First-principles data

GeSi13 (space group R3m); DFT-PBE; computed lowest direct bandgap: 1.343 eV
BaSrHf2O6 (space group P4/mmm), on the lattice of BaSrTi2O6; HSEsol; computed lowest direct bandgap: 5.420 eV
trigonal SnHfSe4 (space group P-3m1, no. 164); HSE06@PBE; computed lowest direct bandgap: 1.688 eV
SnSSe, sheet; DFT-r2SCAN; computed lowest direct bandgap: 1.473 eV
trigonal ScInCu2O4 (space group P-3m1, no. 164); WC; computed lowest direct bandgap: 0.988 eV
Sn2F3I (space group Cmcm); DFT (LDA); computed lowest direct bandgap: 2.337 eV
tetragonal GeSn4S2Te3 (space group I4mm, no. 107); DFT-r2SCAN (remark: doubtful: the gap is so narrow that the bands may be crossed or inverted); computed lowest direct bandgap: 0.197 eV
hexagonal ordered W0.5Mo0.5Te2 (space group P-6m2, no. 187), biaxially strained by -1.5% in the (0001) plane; PBE0@PBE; computed lowest direct bandgap: 2.251 eV
rhombohedral LiNO3 (space group R-3c, no. 167), uniaxial strain ∥ [11-20]: +2.25%; HSE06@PBE; computed lowest direct bandgap: 5.540 eV
monoclinic VNb2TaO10 (space group Pm, no. 6), uniaxial strain ∥ [010]: -2.4%; RPBE; computed lowest direct bandgap: 1.833 eV
zinc blende BP (space group F-43m, no. 216), biaxially strained by +1.5% in the (001) plane; B3LYP; computed lowest direct bandgap: 4.652 eV; vs observed: BP (F-43m): smallest direct gap = 4.25 eV (film, photo- and electroreflectance)
trigonal AlScYN3 (space group P3m1, no. 156); r2SCANh; computed lowest direct bandgap: 2.567 eV
21R-ZnS; DFT-PBE; computed lowest direct bandgap: 2.049 eV; vs observed: ZnS (sphalerite, F-43m): band gap = 3.6 eV (at Γ)
rhombohedral Sc2O3 (space group R-3c, no. 167), uniaxial strain ∥ [0001]: +1%; DFT-PBE; computed lowest direct bandgap: 4.313 eV; vs observed: unstrained Sc2O3 (Ia-3): band gap = 5.7 eV
monoclinic AlGaSc2O6 (space group Cm, no. 8), in the unit cell of In2GaAlO6; r2SCAN+rVV10; computed lowest direct bandgap: 4.141 eV
orthorhombic Hf2CaBaO6 (space group Pmm2, no. 25), in the unit cell of BaCaTi2O6; PW91; computed lowest direct bandgap: 4.663 eV
cubic BiCs3Cl6 (space group Fm-3m, no. 225); HSE06@PBE; computed lowest direct bandgap: 4.876 eV
trigonal Al3ScO6 (space group P-3m1, no. 164); DFT-PBE; computed lowest direct bandgap: 4.119 eV
trigonal Ba2OTe (space group P3m1, no. 156), at a pressure of 4.5 GPa; HSE06@PBE; computed lowest direct bandgap: 1.578 eV; vs observed: Ba2OTe (P4/nmm) at ambient pressure: optical gap = 3.0 eV (approximate value)
h-BN (space group P63/mmc); B3LYP; computed lowest direct bandgap: 5.224 eV; vs observed: BN (hexagonal (h-BN), P63/mmc): smallest direct gap = 6.4 eV (film, 300 K, photocurrent spectroscopy)
trigonal ZnCdSSe (space group P3m1, no. 156), biaxially strained by +1% in the (0001) plane; GW (G0W0@LDA); computed lowest direct bandgap: 1.819 eV; vs observed: Cd0.5Zn0.5S0.5Se0.5 (wurtzite, P63mc): band gap = 2.45 eV (film, 300 K, optical transmission)
hexagonal LuCl3 (space group P63/m, no. 176); HSE03; computed lowest direct bandgap: 4.933 eV
orthorhombic SnZrO4 (space group Cmmm, no. 65); PW91; computed lowest direct bandgap: 2.217 eV
tetragonal NbCs3O8 (space group I-42m, no. 121); DFT-PBEsol; computed lowest direct bandgap: 2.886 eV